Ru2Al3 [I4/mmm], (001) surface, 7.2 Å film by GGA-PBE → average nearest-neighbor distance 2.534 Å, slab thickness d between the centres of the outermost atoms 5.474 Å, closest atom–atom distance 2.496 Å
Cu3Al2 [C2/m], (001) surface, 8.5 Å film by PBE+D3(BJ) (remark: doubtful: it includes the strain energy of another functional's geometry) → specific surface energy 2.13 J/m2
Ga2SeS, sheet by HSE → calculated widest band gap in the vicinity of the Fermi level 2.918 eV, calculated ε(lowest unoccupied) − ε(highest occupied) 2.918 eV
trigonal InGaAsSb [P3m1], tin incorporated on the antimony sublattice, 11.1% Sn substitution by GGA-PBE → lattice parameter along the a axis 4.350 Å, cell parameter along the c axis 7.311 Å, average bond length at the dopant site (4 nearest neighbors) 2.735 Å, atomic volume change ΔΩ/Ω_0 -0.327 %
C14 Mg2Y(10-10) surface [P63/mmc], 5.2 Å slab by PET-OMat-S (machine-learned potential) → specific surface energy 0.83 J/m2
tetragonal AlGaAs2 [P4/mmm] by PET-OMAD-S (machine-learned potential) → Voigt–Reuss–Hill shear modulus 26.62 GPa, VRH Young's modulus 71.69 GPa, mixing enthalpy with respect to Fm-3m AlAs and Fm-3m GaAs 2.042 meV atom⁻¹
tetragonal Na4Ag4Se2TeS [I4mm] by PET-OMAD-S (machine-learned potential) → atomic volume 21.7 Å^3/atom
Cd3Hg2Se5 [I-4m2], (100) surface, 8.7 Å film by DFT-LDA → electron affinity 4.73 eV
trigonal SiGe [P3m1], antimony incorporated on the germanium sublattice (site 1 of 3), 1 of 12 replaced by GGA-PBEsol → calculated widest band gap in the vicinity of the Fermi level 0.251 eV, calculated ε(lowest unoccupied) − ε(highest occupied) 0.000 eV; vs experimental value: Si0.5Ge0.5 (alloy, amorphous): optical gap = 1.45 eV (film, hydrogenated a-Si,Ge:H, about 50 at.% Ge, glow discharge, Tauc plot)
monoclinic Sn3PtSe4S4 [C2/m] by GGA-PBE (remark: doubtful: it includes the strain energy of another functional's geometry) → mixing enthalpy with respect to R-3m Sn3PtS8 and R-3m Sn3PtSe8 7.797 meV atom⁻¹
tetragonal YMo4N5 [P4/mmm], neutral molybdenum-site vacancy, 30-atom simulation cell by GGA-PBEsol → mean radial shift ⟨Δr⟩ of the defect's first neighbours (negative if inward) 0.092 Å, maximum atomic displacement in the host lattice 0.260 Å
YNbO4 [P2/c], (001) surface, 7.9 Å film by HSE06@PBE → calculated direct band gap 5.714 eV; vs experimental value: bulk YNbO4 (monoclinic fergusonite, C2/c): band gap = 4.56 eV (powder, 300 K, diffuse reflectance)
trigonal NbWC [P3m1], tantalum incorporated on the tungsten sublattice, 1 of 9 replaced by GGA-PBEsol → lattice parameter along the a axis 3.082 Å, cell parameter along the c axis 4.772 Å, average bond length at the dopant site (3 nearest neighbors) 2.149 Å, atomic volume change ΔΩ/Ω_0 0.526 %
rhombohedral TiVO3 [R3c], lead incorporated on the vanadium sublattice, 25% Pb substitution by WC (remark: not the ground state) → total spin magnetic moment of the cell 8.987 Bohr magnetons, largest local spin magnetic moment μ_spin 1.903 Bohr magnetons
rhombohedral Al4HfZrC5 [R3m], neutral carbon-site vacancy (site 4 of 5), 33-atom cell, μ_i = μ_i(pure element) by GGA-PBE → defect formation energy 0.48 eV
Ag2O, (111) thin film, approximately 8 Å thick, with S on the outermost O sites by revPBE → ionization energy 5.39 eV
rhombohedral Ba4HgCdSn2 [R-3m] by GGA-PBE (remark: doubtful) → Voigt–Reuss–Hill shear modulus 16.01 GPa, VRH Young's modulus 39.55 GPa, C11 47.35 GPa, C12 14.41 GPa, C13 12.75 GPa, C33 49.49 GPa
tetragonal NbMoAl6 [P4/mmm], germanium incorporated on the aluminum sublattice (next to 8 Al and 4 Mo), 1 of 24 replaced by GGA-PBE → energy of substitution 0.92 eV
tetragonal ZrHfN2(110) surface [P4/mmm], 9.0 Å slab by GGA-PBEsol → workfunction 2.21 eV
B1 ScSb(001) surface, 14.7 Å slab by WC (remark: doubtful: it includes the strain energy of another functional's geometry) → specific surface energy 0.67 J/m2
monoclinic BiS2 [C2/m] by PET-MAD-S 1.6 (machine-learned potential) → atomic volume 25.1 Å^3/atom
orthorhombic Ag3Cu3In2 [Pmm2] by GGA-PBEsol → calculated density 9.337 g/cc
hexagonal Ta3SnS6 [P63/mcm], neutral tin-site vacancy, 40-atom cell, μ_i = μ_i(pure element) by DFT-LDA → defect formation energy 1.21 eV
monoclinic Sn3Si2GeC6 [Cm] by GGA-PBE → harmonic mean of the directional hole effective masses 0.357 m₀, Voigt–Reuss–Hill shear modulus 110.8 GPa, VRH Young's modulus 267.4 GPa, largest normal-mode wavenumber at the simulation cell's Brillouin-zone center 769.0 1/cm, mixing enthalpy with respect to R3m SnSiC2 and R3m SnGeC2 -3.672 meV atom⁻¹